Computed values

hybrid DFT (HSE06) gives Ga2InSc2Al2N7 (Imm2) a calculated energy gap of 2.50 eV.
DFT-PBE gives Ge3Si3N8 (C2) (+1% uniaxial strain parallel to [100]) a calculated energy gap of 2.71 eV.
As measured, unstrained ZnSe (wurtzite, P63mc) has a band gap of 2.8 eV (0 K, direct). HSE06@PBE gives wurtzite zinc(II) selenide (+2% (0001) biaxial strain) a calculated energy gap of 2.28 eV.
GLLB-SC gives Ge2As2Te5 (P-3m1) (+2% uniaxial strain parallel to [11-20]) a calculated energy gap of 0.34 eV.
HSE03 predicts that SnCaSr5GeO2 (Amm2) has a calculated energy gap of 0.00 eV.
GW (G0W0@PBE) predicts that rocksalt lithium hydride (-1% (001) biaxial strain) has a calculated energy gap of 4.67 eV.
As measured, Si0.5Ge0.5 (alloy, amorphous) has an optical gap of 1.45 eV (film, hydrogenated a-Si,Ge:H, about 50 at.% Ge, glow discharge, Tauc plot). GFN1-xTB (tight binding) gives SiGe (P3m1) (+2.4% (0001) biaxial strain) (remark: doubtful: the gap is so narrow that the bands may be crossed or inverted) a calculated energy gap of 0.12 eV.
PBE0 predicts that Mg2TiO4 (magnesium orthotitanate) (P-3m1) (constrained to the Mg2SiO4 lattice) has a calculated energy gap of 6.94 eV.
LAK predicts that Ta3VC4 (P21/m) (-1% biaxial strain in the (001) plane) has a calculated energy gap of 0.00 eV.
DFT (LDA) gives Y4LaN5 (R-3m) (-1% (0001) biaxial strain) a calculated energy gap of 0.00 eV.
Experiment gives unstrained SrTiO3 (cubic perovskite, Pm-3m) a band gap of 3.2 eV. GW (G0W0@LDA) predicts that cubic SrTiO3 (Pm-3m) (+3% biaxial strain in the (001) plane, other dimensions held) has a calculated energy gap of 3.13 eV.
DFT-PBE gives MoNbCN (C2) a calculated energy gap of 0.00 eV.
In experiments on GaAs0.5Sb0.5 (alloy, F-43m), the band gap is 0.81 eV. HSE03 gives CuPt-type Ga2AsSb a calculated energy gap of 0.00 eV.
HSE06@PBE predicts that Ga6In2TeSe7 (P3m1) (+3.6% [1-100]/[0001] shear strain) has a calculated energy gap of 1.00 eV.
DFT-PBEsol predicts that SnSi5 (P-6m2) has a calculated energy gap of 0.00 eV.
In the lab, unstrained TiZrBa2O6 (alloy, Pm-3m) shows a band gap of 3.3 eV (diffuse reflectance). DFT-PBE gives TiZrBa2O6 (Pmm2) (+2% (001) biaxial strain) a calculated energy gap of 2.25 eV.